DFT results

Compound	Space group	System	Theory	Remark	Result	observed
NbS	P-6m2	+2.25% biaxial strain in the (0001) plane	DFT-HSE06	-	volume per atom 16 Å3/atom	unstrained NbS (P-6m2): volume 15.55 Å³/atom (diffraction)
RbGaHf$_2$O$_6$	P4/mmm, #123	P = 5 GPa	DFT-r2SCAN	-	a-axis length 5.910 Å; c-axis length 4.007 Å; density 7.217 g/cm^3; average nearest-neighbor distance 2.048 Å; distance from gallium to the closest atom in its first coordination shell 1.903 Å; maximum first-shell bond length around gallium 1.903 Å	-
CSe2	P63/mmc	at 4 GPa	DFT (LDA)	-	density of states N(E) averaged over approximately E$_F$ ± 0.4 eV 0.545 states/eV per atom	-
Ta$_4$SnC$_2$As	P$\bar{6}$m2, #187	+2.4% biaxial (0001) strain at constant perpendicular cell length	DFT-HSE06	-	computed band-gap energy 0.0 eV	-
K2NiF4-type La$_2$NiO$_4$	-	+4.5% strain applied along the [001] axis	rMS-RPBEl	not the ground state	density of states N(E) averaged over approximately E$_F$ ± 0.2 eV 0.260 states/eV per atom; spin polarization near the Fermi level -71.06 %; maximum spin magnetic moment on a single atom 1.529 μB	unstrained La2NiO4 (phase not stated): ordered moment 1.68 μB (for Ni, neutron diffraction)
V$_4$Si$_2$CN	P$\bar{3}$m1, #164	-	DFT (LDA)	-	volume per atom 11 Å3/atom	-
Pb2SnS3	Pmmn	-0.5% biaxial strain in the (001) plane	DFT (LDA)	-	energy difference ΔE with respect to the unstrained lattice 0.768 meV per atom; mean biaxial stress (tension positive) -0.945 GPa	-
Zr$_4$C$_2$NO	Imma, #74	-	DFT-r2SCAN	-	ΔE$_f$ -1.8 eV per atom	-
Ir$_3$AgCu$_2$	P3m1, #156	-	r²SCAN+rVV10	-	density of states N(E) averaged over approximately E$_F$ ± 0.2 eV 0.796 states/eV per atom	-
Ga$_3$AlN$_2$P$_2$	Pm, #6	-	DFT-r2SCAN	-	E$_{onset}$ (α = 10 μm⁻¹) 2.835 eV; reflectivity at 589 nm 26.43 %; n at 589 nm 3.110; n at 193 nm 2.272; Im(ñ) at 193 nm 2.522	-
α-O	C2/m, #12	relaxed from C2/m	r²SCAN+D3(BJ)	-	volume per atom 17 Å3/atom	-
TaPd6Al	P4/mmm	-	WC	-	density of states N(E) averaged over approximately E$_F$ ± 0.2 eV 0.130 states/eV per atom	-